Computed values

| Formula | Symmetry | Case | Method | Remark | Result | experiment |
|---|---|---|---|---|---|---|
| CuAu-ordered CuInS2 | P-4m2 | Fe substituting for In, 1 in 8 | CAM-B3LYP | - | calculated largest spacing between adjacent energy levels near the Fermi level 3.949 eV; calculated HOMO-LUMO gap 3.949 eV; cell spin magnetic moment 5 μB; highest spin moment of any atom 3.912 μB | undoped CuInS2 (I-42d): band gap = 1.56 eV (powder, optical transmission) |
| chalcopyrite CdGeP2 | I-42d | Si incorporated on the P sublattice, 6.25% Si substitution | DD-r2SCANH | - | calculated largest spacing between adjacent energy levels near the Fermi level 0.812 eV; calculated HOMO-LUMO gap 0.500 eV; cell spin magnetic moment 1 μB; highest spin moment of any atom 0.262 μB | undoped CdGeP2 (I-42d): band gap = 1.8 eV |
| double perovskite TaInBa2O6 | - | Sr incorporated on the Ba sublattice, 1/8 substitution | evGW0@r2SCAN | - | calculated largest spacing between adjacent energy levels near the Fermi level 6.306 eV; calculated HOMO-LUMO gap 6.306 eV | - |
| Zn7CdSeTe7 | P1 | neutral Te-on-Zn antisite defect (site 6 of 7), supercell of 32 atoms | hybrid DFT (HSE06) | - | calculated largest spacing between adjacent energy levels near the Fermi level 1.234 eV; calculated HOMO-LUMO gap 1.234 eV | - |
| VSe2 | - | I incorporated on the Se sublattice in a sheet, 1/24 substitution | DFT (r2SCAN) | - | calculated largest spacing between adjacent energy levels near the Fermi level 0.503 eV; calculated HOMO-LUMO gap 0.000 eV | - |
| Cs2InCl5 | I4mm | neutral Cl vacancy (5-fold site), 32-atom cell | hybrid DFT (HSE06) | - | calculated largest spacing between adjacent energy levels near the Fermi level 2.511 eV; calculated HOMO-LUMO gap 1.565 eV; cell spin magnetic moment 1 μB; highest spin moment of any atom 0.342 μB | - |
| Al4AsSb3 | I-42m | Zn substituting for Al (site 1 of 2), 1 in 16 | PBEsol+D3(BJ) | - | calculated largest spacing between adjacent energy levels near the Fermi level 0.852 eV; calculated HOMO-LUMO gap 0.000 eV | - |
| Sr3SiO5 | P4/ncc | Ag incorporated on the Sr sublattice (6-fold site), 1/12 substitution | hybrid DFT (HSE06) | - | calculated largest spacing between adjacent energy levels near the Fermi level 3.419 eV; calculated HOMO-LUMO gap 1.269 eV; cell spin magnetic moment 1 μB; highest spin moment of any atom 0.399 μB | - |
| NiSrTeO6 | P312 | - | r2SCANh | - | calculated largest spacing between adjacent energy levels near the Fermi level 2.745 eV; calculated HOMO-LUMO gap 2.745 eV | - |
| WLu6O12 | R-3 | - | DD-PBE0 | - | calculated largest spacing between adjacent energy levels near the Fermi level 4.633 eV; calculated HOMO-LUMO gap 4.633 eV | - |
| In4Al3Sb7 | Imm2 | Cd substituting for In (site 2 of 2), 1 in 8 | hybrid DFT (HSE06) | doubtful | calculated largest spacing between adjacent energy levels near the Fermi level 0.810 eV | - |
| ordered CdS0.5Te0.5 | Cm | neutral Cd vacancy defect (site 2 of 4), supercell of 32 atoms | hybrid DFT (HSE06) | doubtful: the moment doesn't fit the electron count, so bands are partly filled on this k-mesh | calculated largest spacing between adjacent energy levels near the Fermi level 1.040 eV; calculated HOMO-LUMO gap 0.000 eV; cell spin magnetic moment 1 μB; highest spin moment of any atom 0.303 μB | - |